DFT results

Within DFT-HSE06, In4GaP5 [I-4] is found to have a calculated smallest valence-to-conduction band gap at the same k-point of 1.609 eV. Experiment gives Ga0.2In0.8P (alloy, F-43m) a band gap of 1.54 eV (single crystal, 300 K, direct, absorption). NiCu2 [P-62m] was studied in DFT-r2SCAN, where its length of lattice vector a equals 6.875 Å, its c equals 2.452 Å, its density equals 9.219 g/cm3 and its mean distance to the closest neighbouring atom equals 2.416 Å. Within DFT-r2SCAN, cadmium gallium sulfide [P-42m] (remark: without LO-TO splitting) is found to have a maximum zone-center phonon frequency (no LO-TO splitting) of 349 cm-1. In the lab, CdGa2S4 (I-4) shows a highest zone-centre phonon of 363 cm⁻¹ (single crystal, room-temperature Raman). V2Sn3S7Se3 [P3m1] was studied in HSE06+D3(BJ), where its density of states within about 0.4 eV of the Fermi energy equals 0.081 states/eV per atom, its spin polarization P close to the Fermi level equals 84.87 % and its maximum local spin moment equals 1.245 μB. Within r²SCAN+D3(BJ)-ATM, zinc(II) sulfide [P3m1] (+2% biaxial strain in the (10-10) plane, other dimensions held) is found to have a strain energy of 8.795 meV per atom and a mean in-plane stress σ∥ (positive = tensile) of 3.484 GPa. scheelite-type lead(II) molybdate (at 3 GPa) was studied in DFT-r2SCAN, where its minimum optical phonon frequency ω_min at the Γ point (imaginary modes negative) equals 70.79 cm-1, its direction-averaged lattice contribution to the thermal conductivity at 300 K equals 2.148 W/mK, its phonon thermal conductivity perpendicular to the c-axis at 300 K equals 2.257 W/mK, its c-axis κ_lat at 300 K equals 1.929 W/mK and its average lattice thermal conductivity of the isotopically pure crystal at 300 K equals 2.154 W/mK. Experimentally, PbMoO4 (I41/a) at ambient pressure has a thermal conductivity of 1.5 W/(m K) (same along a and c) and a thermal conductivity of 1.5 W/(m K) (along c). Mn2B2Si [Cmmm] (-2.4% biaxial strain in the (001) plane) was studied in PET-OMat-S (machine-learned potential) (remark: doubtful: it relaxed to a cell whose proportions differ from the given one's by over 8%; without LO-TO splitting), where its maximum zone-center phonon frequency (no LO-TO splitting) equals 908 cm-1. InAl3Sb4 [Pmm2] (-1.6% uniaxial strain along [100]) was studied in DFT (LDA), where its volume per atom equals 29.7 Å3/atom. Zn5NiO6 [C2/m] (+4.5% shear strain between [100] and [010]) was studied in DFT-PBEsol, where its net magnetization equals 0.17 μB/atom. MoNi2P2 [P-3m1] was studied in DFT-r2SCAN (remark: doubtful: the average over energy may be far from the value at the Fermi level itself, and can even change the other way), where its density of states within about 0.2 eV of the Fermi energy equals 0.286 states/eV per atom. Within RPA@r²SCAN, MgPtIn [I4mm] is found to have a formation energy per atom of -0.57 eV/atom. BiInF4 [C2/c] was studied in PET-MAD-S 1.6 (machine-learned potential), where its volume per atom equals 19.6 Å3/atom. Within DFT-r2SCAN, MgSe [R3m] is found to have a volume per atom of 26.3 Å3/atom. Within DFT-PBEsol, KRb3Cl4F4 [Amm2] (+1.8% shear strain between [001] and [100]) is found to have a minimum optical phonon frequency ω_min at the Γ point (imaginary modes negative) of 48.23 cm-1. MgAgAl4 [C2/m] (+0.8% biaxial strain in the (001) plane) was studied in PET-OMat-S (machine-learned potential) (remark: without LO-TO splitting), where its maximum zone-center phonon frequency (no LO-TO splitting) equals 302 cm-1. Within DFT-HSE06, In2AlGa3N6 [P1] is found to have a calculated electronic band gap of 2.27 eV.